{"compound": "C1 Nb2 P1", "space_group": "P6₃/mmc, No. 194", "method": "LDA", "average DOS within approximately ±0.2 eV of the Fermi level [states/eV per atom]": 0.314}
{"compound": "Ni2GaAs", "space_group": "Pmn21", "system": "+1% uniaxial strain along [010]", "method": "PBE", "average DOS within approximately ±0.2 eV of the Fermi level [states/eV per atom]": 0.389, "total energy per atom referenced to zero strain [meV atom⁻¹]": 0.400, "uniaxial tensile stress (negative in compression) [GPa]": 0.955}
{"compound": "Co1 Fe1 Ni2", "space_group": "Pmm2, No. 25", "method": "MEAM (force field)", "G_Hill [GPa]": 82.09, "modulus of elasticity (Hill average) [GPa]": 217.0, "Poisson's ratio (Hill)": 0.322, "longitudinal sound velocity vl (polycrystalline) [km s⁻¹]": 6.042, "transverse elastic wave velocity in the polycrystal [km s⁻¹]": 3.096, "θD from the mean sound velocity [K]": 460.7}
{"compound": "In2 N1 Sb1", "space_group": "P4̄m2, No. 115", "method": "PET-MAD-S 1.6 (machine-learned potential)", "remark": "without LO-TO splitting", "highest phonon wavenumber at q = 0 (without LO–TO splitting) [cm⁻¹]": 450}
{"compound": "Ga4Se3S", "space_group": "P3m1", "system": "-3.6% biaxial strain in the (0001) plane, other dimensions held", "method": "PBE+D3(BJ)", "mean distance to the closest neighbouring atom [Å]": 2.404, "shortest bond length from Ga to its first coordination sphere [Å]": 2.341, "longest Ga bond length in the first coordination shell [Å]": 2.431}
{"compound": "Ba1 Ca1 O6 Sn2", "space_group": "P4/mmm, No. 123", "method": "HSE03", "calculated energy gap [eV]": 2.80}
{"compound": "C1 Ge2 O6", "space_group": "C2, No. 5", "method": "PBEsol", "formation energy from the elements [eV atom⁻¹]": -1.44}
{"compound": "Pd", "space_group": "R-3m", "method": "MACE-MPA-0 (machine-learned potential)", "cell volume per atom [Å³/atom]": 15.6, "experiment": "Pd (Fm-3m): volume = 14.75 Å³/atom (diffraction)"}